Calculated properties

AFQMC on the volume (with the RPA's size correction) predicts that Ga2 Ge1 Se1 (space group I-42d, No. 122) has a bulk modulus by AFQMC of 71.8 GPa, a volume by AFQMC of 23.46 Å³ per atom and a correction by AFQMC to the volume of -1.2 %.
r2SCAN meta-GGA predicts that Ge1 Mn2 V1 (space group I4/mmm, No. 139) has a magnetic moment of 1.18 μB per atom.
HSE06 without dispersion (on r2SCAN+rVV10's structures) gives β-indium monoselenide (space group P6_3/mmc, No. 194) (scheme: MBD-FI, parts: layers) an exfoliation energy in HSE06 without a dispersion term of -1.1 meV/Å².
r2SCAN meta-GGA gives a (1 0 0)-oriented Cu2 S2 Se2 Sn1 Zn1 surface (space group Fmm2, No. 42) a surface energy of 0.44 J/m².
r2SCAN meta-GGA gives Ga1 Gd3 O6 (space group Cmc2_1, No. 36) (remark: the magnetic order is undecided) a magnetic moment of 0.00 μB per atom.
r2SCAN meta-GGA predicts that a (0001)-oriented O2 Rb1 Sc1 surface (space group P6_3/mmc, No. 194) has an ionization energy of 1.27 eV.
r2SCAN+rVV10 predicts that a (10-10)-oriented Cl8 Cs3 Nb1 surface (space group P6_3mc, No. 186) has a surface energy of 0.24 J/m².
r2SCAN meta-GGA predicts that Nb2 O4 Sr1 (space group Pbcm, No. 57) has a density of 5.97 g/cm³, an energy above competing phases of -28 meV/atom and a cohesive energy of 6.59 eV/atom.
r2SCAN meta-GGA predicts that SrAlSiN3 (space group Cc) has a magnetic moment of 0.00 μB per atom.
r2SCAN+rVV10 predicts that a (2 1 1)-oriented In7 Te1 surface (space group Fm-3m, No. 225) has a surface energy of 0.44 J/m².
r2SCAN meta-GGA predicts that akimotoite (magnesium metasilicate) (space group R-3, No. 148) has a bulk modulus of 212 GPa. Experiment gives it a bulk modulus of 212 GPa (ilmenite, Brillouin scattering).
r2SCAN meta-GGA predicts that Hf1 Nb1 O4 (space group I4_1md, No. 109) has a formation energy of -3.21 eV per atom.
the RPA on a second structure type (on r2SCAN's orbitals) gives gallium arsenide a relative energy of the rock-salt form by the RPA of 403 meV per atom.
r2SCAN+rVV10 gives Pt1 Si1 Sn1 (space group P4/nmm, No. 129) a bulk modulus of 129 GPa.
r2SCAN+rVV10 predicts that Cl5 In1 Na2 (space group Cmcm, No. 63) has a magnetic moment of 0.00 μB per atom.
r2SCAN meta-GGA predicts that diiron nitride (space group P-1, No. 2) has a largest atomic moment of 2.90 μB, a magnetisation of 1.19 T, a size of the spin polarisation at Fermi level of 33 % and a lead of parallel spins over the best other order of -45.9 meV per magnetic atom. When Fe2N (Pbcn) is measured, the ordered moment is 0.06 μB (for Fe, average moment per Fe). When Fe2N (ζ, Pbcn) is measured, the saturation moment per atom is 0.033 μB.
PBEsol+DMFT at 600 K with a fixed double counting gives B7 Co4 Nb3 (space group Cmcm, No. 63) a magnetic ions' share of the states at the poorer edge of the gap by DMFT, taken as 0 if there is no gap or a wide band sets it of 0.00 %.
r2SCAN meta-GGA gives Ge3 Pt1 Sc3 (space group C2/m, No. 12) a volume of 18.5 Å³ per atom.
r2SCAN+rVV10 gives Pt1 Sn1 Sr1 (space group Pnma, No. 62) a volume of 24.1 Å³ per atom. When it is measured, the volume is 23.97 Å³/atom (diffraction).
r2SCAN meta-GGA predicts that Ge1 Ni4 O8 Ti1 (space group F-43m, No. 216) has a largest atomic moment of 1.63 μB, a magnetisation of 0.00 T and a lead of parallel spins over the best other order of -4 meV per magnetic atom.
r2SCAN meta-GGA gives karrooite (magnesium dititanate) (space group Cmcm, No. 63) a magnetic moment of 0.00 μB per atom.
r2SCAN meta-GGA gives a (2 1 3)-oriented chalcopyrite CdSnSb2 surface a surface energy of 0.51 J/m².
r2SCAN+rVV10 predicts that Sb2 Ti5 Zn1 (space group I4/mcm, No. 140) has a formation energy of -0.52 eV per atom.
r2SCAN meta-GGA gives the (100) surface of Ti3AlC4 (space group Pm-3m) a surface energy of 1.61 J/m².